NiTe (R-3m), [1-100] axis strained uniaxially by -1% by HSE06+D3(BJ) -> cell volume per atom 19.1 Å^3/atom [observed: unstrained NiTe (P63/mmc): volume = 18.15 Å³/atom (diffraction)]
SrZn₂P₄ (I4/mmm) by PBEsol -> cell volume per atom 20.3 Å^3/atom
Si₅C₃Ge₂ (I-4m2), (001) biaxial strain, ε = -1.6% by HISS (remark: doubtful) -> strain energy 6.299 meV atom⁻¹
BeSe₂ (Pa-3) by r2SCAN (remark: doubtful) -> average electronic part of the relative permittivity 10.68, isotropically averaged refractive index n(λ → ∞) 3.267
NbMoN (P4/nmm), (001) biaxial strain, ε = +1% by r2SCAN (remark: without LO-TO splitting) -> highest Γ-point phonon frequency 588 cm-1
Rb₄OCl₂ (I4/mmm) by PBEsol (remark: without LO-TO splitting) -> highest Γ-point phonon frequency 252 cm-1
Te₂AsPSe (C2/m) by r2SCAN+rVV10 -> hole conductivity effective mass (directional harmonic mean) 0.246 m_e
Cs₂TlTaSe₄ (I-42m) by rev-vdW-DF2 -> lowest zone-center optical phonon frequency (negative if imaginary) 27.97 cm-1
cubic spinel ZnGa₂O₄, [110] axis strained uniaxially by +1.5% by BEEF-vdW -> calculated E_gap 2.28 eV
wolframite-type InVO₄ (P2/c), (001) biaxial strain, ε = -3% by DD-RSH-CAM -> calculated E_gap 3.93 eV
Cs₂SrCl₄ (I4/mmm) by PET-OMat-S (machine-learned potential) -> bulk modulus B0 16 GPa
SnS₂ (R-3m), [1-100] axis strained uniaxially by +3% by HSE06+D3(BJ) (remark: without LO-TO splitting) -> highest Γ-point phonon frequency 369 cm-1 [observed: unstrained SnS2 (P-3m1): highest zone-centre phonon = 339 cm⁻¹ (single crystal, room-temperature far-infrared reflectivity)]
BaZn2AlGe (Imm2) by r2SCAN -> lattice constant a 4.331 Å, unit-cell parameter b 4.459 Å, c-axis lattice parameter 11.29 Å, density 5.598 g/cm³, average nearest-neighbor distance 2.766 Å
GaGeP (P3m1) by r2SCAN+SOC -> formation energy -0.31 eV/atom
SrTl₂O₂ (R-3m) by GW (G0W0@PBEsol) -> calculated E_gap 2.03 eV
Ba₂CoZnO₂Se₂ (P3m1) by HSE06 (remark: not the ground state; without LO-TO splitting) -> highest Γ-point phonon frequency 618 cm-1
IrPdNi₂Ge₂ (P4mm) by PBEsol -> elastic modulus C33 345.3 GPa, elastic modulus C44 55.33 GPa, free-carrier plasma energy averaged over all directions 3.531 eV, ab-plane unscreened plasma frequency 3.686 eV, free-carrier plasma energy in the c direction 3.198 eV, ρ × λ (directional average) 16.95 10⁻¹⁶ Ω m²
PtAg₃ (Pm-3m), biaxially strained by +2% in the (111) plane, cell otherwise fixed by EAM (force field) -> strain energy 11.40 meV atom⁻¹, mean in-plane normal stress in the tension-positive convention 5.258 GPa
CaBiBO₄ (C2/m) by r2SCAN -> average distance from B to its 3 nearest neighbors 1.377 Å
Ca₂TiSnO₆ (Fm-3m) by HSE06 -> formation energy -2.67 eV/atom
Hf2RhNiCu2Al2 (P-4m2) by HSE12s -> mean density of states in a window of roughly ±0.2 eV centred on EF 0.431 states/eV per atom
Au₂Ni₃Sn₂ (R-3m) by vdW-DF3-opt2 -> mean density of states in a window of roughly ±0.2 eV centred on EF 0.476 states/eV per atom
Ti₃MoCuNi (I4/mmm), (110) biaxial strain, ε = +2% by r2SCAN -> mean density of states in a window of roughly ±0.4 eV centred on EF 1.070 states/eV per atom, strain energy 6.144 meV atom⁻¹, mean in-plane normal stress in the tension-positive convention 3.558 GPa
Sc₃Al₃P₂O₆ (C2/m) by PBEsol (remark: doubtful) -> average electronic part of the relative permittivity 8.140, isotropically averaged refractive index n(λ → ∞) 2.853